DFT results

With the study of a defect (r²SCAN+rVV10, against HSE06's band edges), we obtain for interstitial H in K2BeH4 (P21/m) a defect's formation energy in mid-gap, under the growth that favours it of 1.43 eV.
With DFT-r2SCAN, we obtain for NaBa2H5 (I4mm) a volume of 17 Å³/atom.
With r²SCAN, against HSE06's band edges, we obtain for tellurium at the iodine position in Sr8PN3I4 (R-3m) a defect's donor level, below the conduction-band bottom of 1.79 eV, a defect's acceptor level, above the valence-band top of 0.79 eV and a defect's deepest level, from the nearer band edge of 0.79 eV.
Calculations on Li2PdAu (Fm-3m) with DFT-r2SCAN yield a formation energy of -0.5 eV/atom.
As measured, Y3Co2 (Pnnm) has a volume of 22.86 Å³/atom (diffraction). With r²SCAN+rVV10, we obtain for Y3Co2 (Pnnm) a volume of 23 Å³/atom.
Experimentally, Na2NiO2 (Cmc21) has a volume of 11.84 Å³/atom (diffraction). Calculations on Na2NiO2 (Immm) with DFT-r2SCAN yield a volume of 12 Å³/atom.
With DFT-r2SCAN, we obtain for CaBe3O4 (Ama2) a formation energy of -3.0 eV/atom.
With DFT-PBE, we obtain for the carbon-decorated Σ5(210) boundary of molybdenum a boundary energy of 0.161 J/m², a segregation energy of the least bound solute of -2.61 eV and a boundary expansion of 0.402 Å.
Calculations on MoS2 with Nb impurities at 10^19.4 cm⁻³, grown at 800 °C under conditions corresponding to 0.7 on a scale from anion-poor (0) to anion-rich (1) with VASP (PBEsol) (remark: an upper limit) yield a log10 of the compensating charge per cm³ of 12.
With r²SCAN+rVV10, we obtain for PbICl (P-3m1) a net magnetic moment of 0.0 μB/atom.
With DFT-r2SCAN, we obtain for Y2RuPd (Fm-3m) a density of 7.86 g/cm³, a cohesive energy of 5.28 eV/atom and a states at Fermi level of 0.404 per eV per atom.
With DFT-r2SCAN, we obtain for Ag3Mg2TaO6 (C2/m) a formation energy of -2.0 eV/atom.
Calculations on CrTiO5 (P4/n) with DFT-HSE06 yield a calculated least direct gap of 2.81 eV.
Calculations on HoZrN2 (R-3m) with DFT-r2SCAN yield a formation energy of -2.0 eV/atom.
With r²SCAN+rVV10, we obtain for fluorite-type RhH2 a net magnetic moment of 0.0 μB/atom.
With r²SCAN+rVV10, we obtain for Ba4Ge4H (Pmmn) a density of 5.24 g/cm³, an energy above competing phases of 32 meV/atom, a cohesive energy of 3.74 eV/atom and a states at Fermi level of 0.38 per eV per atom.
With DFT-r2SCAN, we obtain for a BaAl2Ge2(105) slab (I4/mmm) a surface energy of 0.7 J/m2.
With DFT-r2SCAN, we obtain for VAs (Cmcm) a net magnetic moment of 0.0 μB/atom.
With DFT-r2SCAN, we obtain for Sr2MgO2Cl2 (I4/mmm) a binding energy of a hydrogen-like donor of 121.90 meV, an orbital radius of a hydrogen-like donor of 6.5 Å and a static permittivity that screens a point charge of 9.6.
With TASK, we obtain for PaON (P4/nmm) a calculated excess of the least direct gap over the band gap in TASK of 0.56 eV.
Calculations on an YbGa5(114) slab (I4/mmm) with r²SCAN+rVV10 yield a surface energy of 0.8 J/m2.
With DFT-r2SCAN, we obtain for a ReP2(110) slab (Pnnm) a surface energy of 1.0 J/m2.
With r²SCAN+rVV10, we obtain for Pb2HgO2I2 (C2/m) a volume of 26 Å³/atom.
Calculations on Ge:Ga ([Ga] = 10^20.45 cm⁻³) grown at 600 °C with HSE (25% exact exchange in Si, 33% in Ge) defect energies in mass action yield a log10 of the holes per cm³ of 20.45.